Task: estimate the DFT (PBEsol) result for URuSb2 (space group #129).
Answer: total magnetic moment per atom 0.30 μB per atom

Q: What does DFT-LDA give for CrCo3 (space group #59)?
A: The total magnetic moment per atom is 0.23 μB per atom.

Task: estimate the DFT (PBEsol) result for Ni3Ir2Co5 (space group P3m1).
Answer: total magnetic moment per atom 1.07 μB per atom

Q: What does MS-B86bl give for NpSi (space group #11) (+4.5% biaxial strain parallel to (100))?
A: The total magnetic moment per atom is 0.00 μB per atom.

Q: What does SCAN+rVV10 give for SrCoNiP2 (space group #22) (I-4m2 atomic arrangement)?
A: The total magnetic moment per atom is 0.30 μB per atom.

In experiments on unstrained Co (fcc, Fm-3m), the saturation moment per atom is 1.7 μB (bulk phase value).
Task: estimate the PBEsol+SOC result for beta-cobalt metal (ε = -3% along [001], all other strain components zero).
Answer: total magnetic moment per atom 1.58 μB per atom

Q: What does TM give for ScMnPt2 (space group #123) (-2.4% biaxial strain parallel to (001))?
A: The total magnetic moment per atom is 0.96 μB per atom.

Q: What does LMBJ give for Ca2MnO3 (space group #71)?
A: The total magnetic moment per atom is 0.00 μB per atom.

Q: What does PBEsol+SOC give for C4H10Br2CuN10 (space group #2)?
A: The total magnetic moment per atom is 0.04 μB per atom.

Task: estimate the HSE06+D3(BJ) result for Hf2VS2Se4 (space group #164) (uniaxially strained by -1.6% along [0001]).
Answer: total magnetic moment per atom 0.11 μB per atom

Q: What does r2SCAN meta-GGA give for MoBO4 (space group #82) (in the unit cell of CrBO4)?
A: The total magnetic moment per atom is 0.17 μB per atom.

Q: What does r2SCAN+rVV10 give for Ca2VO4 (space group #55) (ferromagnetic)?
A: The total magnetic moment per atom is 0.14 μB per atom.

Q: What does DFT-LDA give for CoFeBi2O8 (space group #65) (remark: doubtful: the run may have ended in a false, metastable or unconverged electronic or spin state)?
A: The total magnetic moment per atom is 0.36 μB per atom.

Task: estimate the rev-vdW-DF2 result for manganese(III) bromide (space group #148) (ferromagnetic).
Answer: total magnetic moment per atom 1.00 μB per atom

Q: What does r2SCAN meta-GGA give for TiCoCu (space group I4mm) (at 2.5 GPa)?
A: The total magnetic moment per atom is 0.23 μB per atom.

Task: estimate the HISS result for MnFe8Pd2Ni (space group Pmm2).
Answer: total magnetic moment per atom 2.47 μB per atom

Experiment gives CuSeO3 (Pnma) a saturation moment per atom of 0.14 μB (powder, magnetometry).
Q: What does HSE06 hybrid DFT give for cupric selenite (space group #11)?
A: The total magnetic moment per atom is 0.20 μB per atom.

Q: What does r2SCAN meta-GGA give for Pb2Cr3As2O2 (space group #119) (-3% biaxial strain parallel to (001)) (remark: doubtful: it relaxed to a cell whose proportions differ from the given one's by over 8%)?
A: The total magnetic moment per atom is 0.40 μB per atom.

Q: What does WC give for perovskite thallium manganese trifluoride (uniaxially strained by +2% along [001])?
A: The total magnetic moment per atom is 0.00 μB per atom.

Q: What does r2SCAN meta-GGA give for ScBiFe2O6 (space group #146) (ferromagnetic)?
A: The total magnetic moment per atom is 1.00 μB per atom.

Task: estimate the HSE06 hybrid DFT result for AcCuTeO6 (space group #149).
Answer: total magnetic moment per atom 0.22 μB per atom

Task: estimate the r2SCAN meta-GGA result for SrMnSb2 (space group #129) (+0.75% biaxial strain parallel to (001)).
Answer: total magnetic moment per atom 0.00 μB per atom

Q: What does DFT-LDA give for RhPtNiGa (space group #216) (+0.75% biaxial strain parallel to (110))?
A: The total magnetic moment per atom is 0.20 μB per atom.

Q: What does r2SCAN meta-GGA give for FeCo5Zn2 (space group #139)?
A: The total magnetic moment per atom is 1.36 μB per atom.

Task: estimate the DFT (PBEsol) result for FeCo2Ni9 (space group P4/mmm) (at 8 GPa).
Answer: total magnetic moment per atom 0.94 μB per atom

Task: estimate the r2SCAN meta-GGA result for Sc2V2O7 (space group #12) (ferromagnetic).
Answer: total magnetic moment per atom 0.18 μB per atom

Task: estimate the r2SCAN meta-GGA result for Ca4Mn3Zn (space group #25) (at 4.5 gigapascals).
Answer: total magnetic moment per atom 1.39 μB per atom

Q: What does BLYP give for NaLiCuF6 (space group P-31c)?
A: The total magnetic moment per atom is 0.11 μB per atom.

Q: What does LDA+U give for manganese monoselenide (space group #164) (under biaxial strain of +2% in the (0001) plane, other dimensions fixed)?
A: The total magnetic moment per atom is 0.00 μB per atom.

Q: What does DFT (PBEsol) give for NpB2Ge (space group R-3m)?
A: The total magnetic moment per atom is 0.90 μB per atom.

Experimentally, unstrained Co0.25Pt0.75 (Pm-3m) has a saturation moment per atom of 0.61 μB.
Task: estimate the MS-PBEl result for L12-ordered CoPt3 (uniaxially strained by -0.5% along [001]).
Answer: total magnetic moment per atom 0.77 μB per atom

Q: What does DFT-LDA give for V2WFe2 (space group R-3m)?
A: The total magnetic moment per atom is 0.57 μB per atom.